First-principles data

DFT-PBEsol predicts that a (11-20)-oriented surface of Pb3Mg in P-6m2 (3.5 Å thick film) has an electron work function of 3.97 eV.
DFT-PBE gives a (1 1 0)-oriented surface of rock-salt scandium bismuthide in Fm-3m (14.7 Å thick film) an electron work function of 4.03 eV.
Experiment gives the (110) surface of Pd (Fm-3m) a work function of 5.07 eV (single crystal, (110) face, recommended from several methods). DFT-PBEsol predicts that a (1 1 0)-oriented surface of palladium (9.8 Å thick film) has an electron work function of 5.02 eV.
DFT-PBEsol gives a (11-20)-oriented surface of Hf2CN in R-3m (4.8 Å thick film) an electron work function of 3.58 eV.
DFT-r2SCAN gives the (110) surface of TiGeSi in Fdd2 (8.5 Å film) an electron work function of 4.28 eV.
DFT-PBEsol predicts that the (11-20) surface of LaY2 in P-6m2 (7.2 Å film) has an electron work function of 2.94 eV.
DFT-PBEsol predicts that a (1 0 0)-oriented surface of ordered Hf0.5Zr0.5As2 in Pmn21 (3.7 Å thick film) has an electron work function of 4.54 eV.
DFT (LDA) predicts that a (0 0 1)-oriented surface of Au2Pd in Cmcm (10.3 Å thick film) has an electron work function of 5.54 eV.
DFT-r2SCAN gives the (11-20) surface of InGaP2 in R-3m (5.6 Å film) an electron work function of 4.84 eV.
DFT-PBE predicts that a (1 0 0)-oriented surface of Rh3Te2 in Cmcm (5.5 Å thick film) has an electron work function of 4.76 eV.
Measurements on the (110) surface of NiAl (Pm-3m) find a work function of 4.8 eV (single crystal, (110) face). DFT (LDA) predicts that a (1 1 0)-oriented surface of β-nickel monoaluminide (16.2 Å thick film) has an electron work function of 4.86 eV.
DFT-PBEsol gives a (10-10)-oriented surface of NiPd in R-3m (5.4 Å thick film) an electron work function of 4.91 eV.
DFT (LDA) gives a (100)-oriented film of tantalum trialuminide (~8 Å thick) an electron work function of 4.56 eV.
DFT-PBEsol predicts that a (11-20)-oriented surface of TaTiC2 in R-3m (6.2 Å thick film) has an electron work function of 4.05 eV.
In experiments on ZrN (Fm-3m), the work function is 3.9 eV. DFT-PBE gives a (0 0 1)-oriented surface of cubic zirconium mononitride (9.2 Å thick film) an electron work function of 2.19 eV.
DFT-PBEsol gives a (0001)-oriented film of SnPb3 (about 11 Å thick, with copper in place of the outermost lead) an electron work function of 4.51 eV.